zirconium tetraiodide (ZrI4) in P2/c by PBE => theoretical band gap 1.71 eV
Pd2PtCo3O6 (100) surface in C2/m, 4.9 Å thick by r2SCAN => theoretical band gap 0.00 eV
In2GaAl3P3As3 in Cm by PBEsol => theoretical band gap 1.26 eV
InScN2 in Cm by PBE0 => theoretical band gap 3.22 eV
GaAlO3 in R-3, (0001) surface, 17.9 Å film by PBE0@PBE => theoretical band gap 6.09 eV [observed: GaAlO3 (alloy, R-3c): band gap 6.45 eV (film, XPS energy-loss onset)]
GaAlSb2 (11-20) surface in R3m, 8.8 Å thick by HSE06@PBE => theoretical band gap 1.24 eV
hafnium silicon selenide (HfSiSe) in P4/nmm, (100) slab, 7.1 Å thick by HSE06 (remark: doubtful: the step to a band edge, which was taken from another method's bands, may not hold here) => theoretical band gap 0.56 eV
HfOTe in P3m1 by r2SCAN => theoretical band gap 0.00 eV
Al5N3As2 (100) surface in I-4m2, 7.1 Å thick by PBE => theoretical band gap 0.00 eV
zinc-blende GaP in F-43m by HSE06 => theoretical band gap 2.39 eV [observed: band gap 2.26 eV (zinc blende, indirect)]
BiAsSeTe2 in R3m, two-dimensional crystal, 2L by PBE+D3(BJ) => theoretical band gap 0.42 eV
wurtzite zinc oxide by HSE06 => theoretical band gap 2.41 eV [observed: band gap 3.4 eV]